crystal & space group & system & method & remark & result & experimental value \\
\hline
MnCdC₂O₆ & R-3, #148 & - & PBEsol & - & elastic constant C44 36.73 GPa; largest spin moment on one atom 4.136 μB; Poisson's ratio (Hill average) 0.335; longitudinal speed of sound in a polycrystal 5.974 km/s; transverse speed of sound in a polycrystal 2.977 km/s; elastic Debye temperature 451.3 K & - \\
Sc₂SSe₂ & P-6m2, #187 & - & MACE-MPA-0 (machine-learned potential) & - & elastic constant C44 10.25 GPa & - \\
Al2PAs & R3m & - & PET-OMat-S+D3(BJ) (machine-learned potential) & - & elastic constant C44 37.61 GPa; Poisson's ratio (Hill average) 0.276; Vickers hardness (empirical estimate) 6.434 GPa; longitudinal speed of sound in a polycrystal 6.678 km/s; transverse speed of sound in a polycrystal 3.712 km/s; elastic Debye temperature 442.9 K & - \\
InGaSb₂N₄ & R3m, #160 & - & PET-OMAD-S (machine-learned potential) & - & elastic constant C44 48.67 GPa & - \\
Pt & - & - & r2SCAN & - & elastic constant C44 61.56 GPa & C44 76 GPa (fcc) \\
B2 CoTi & Pm-3m, #221 & - & PBE & doubtful & elastic constant C44 66.99 GPa; Poisson's ratio (Hill average) 0.322; longitudinal speed of sound in a polycrystal 6.145 km/s; transverse speed of sound in a polycrystal 3.151 km/s; elastic Debye temperature 444.4 K & C44 68 GPa (rectangular parallelepiped resonance), Debye temperature 400 K (from elastic constants, quoted from Siethoff) \\
Ba₂AgAuBi₂ & P-6m2, #187 & - & LDA & - & elastic constant C44 25.18 GPa; Poisson's ratio (Hill average) 0.266; longitudinal speed of sound in a polycrystal 3.025 km/s; transverse speed of sound in a polycrystal 1.707 km/s; elastic Debye temperature 180.6 K & - \\
BP & P6₃/mmc, #194 & - & GFN1-xTB (tight binding) & - & elastic constant C44 2.49 GPa; Poisson's ratio (Hill average) 0.282 & BP (F-43m): Poisson's ratio 0.19 \\
Zn₂TiSiO₆ & P4/mmm, #123 & - & SevenNet-l3i5 (machine-learned potential) & - & elastic constant C44 72.09 GPa & - \\
6R-CaGe₂ & R-3m, #166 & - & PBEsol & - & elastic constant C44 41.84 GPa; Poisson's ratio (Hill average) 0.241; longitudinal speed of sound in a polycrystal 4.691 km/s; transverse speed of sound in a polycrystal 2.740 km/s; elastic Debye temperature 318.6 K & - \\
NbAs & I41md & on the lattice of NbP & r2SCAN & - & elastic constant C44 69.14 GPa; Poisson's ratio (Hill average) 0.331; longitudinal speed of sound in a polycrystal 6.638 km/s; transverse speed of sound in a polycrystal 3.334 km/s; elastic Debye temperature 442.1 K & unstrained NbAs (Weyl semimetal phase, I41md): Debye temperature 450 K (single crystal, calorimetric, thermal relaxation calorimetry) \\
Gd2Au2GaP & P-6m2 & - & SevenNet-0 (machine-learned potential) & - & elastic constant C44 21.55 GPa & - \\
Cr2AlNbSe6 & R3 & - & PET-OMat-S (machine-learned potential) & - & elastic constant C44 42.24 GPa; Poisson's ratio (Hill average) 0.230; longitudinal speed of sound in a polycrystal 4.378 km/s; transverse speed of sound in a polycrystal 2.592 km/s; elastic Debye temperature 310.1 K & - \\
Ba₂Hf₂P₃F₃ & P-6m2, #187 & - & PET-MAD-S 1.6 (machine-learned potential) & - & elastic constant C44 6.70 GPa & - \\
LuGaO₃ & R3c, #161 & - & MACE-MPA-0 (machine-learned potential) & - & elastic constant C44 64.53 GPa; Poisson's ratio (Hill average) 0.308; longitudinal speed of sound in a polycrystal 5.352 km/s; transverse speed of sound in a polycrystal 2.821 km/s; elastic Debye temperature 415.1 K & - \\
SrHfO₂ & R3m, #160 & - & MACE-MPA-0 (machine-learned potential) & - & elastic constant C44 26.73 GPa; Poisson's ratio (Hill average) 0.354; longitudinal speed of sound in a polycrystal 3.842 km/s; transverse speed of sound in a polycrystal 1.824 km/s; elastic Debye temperature 233.3 K & - \\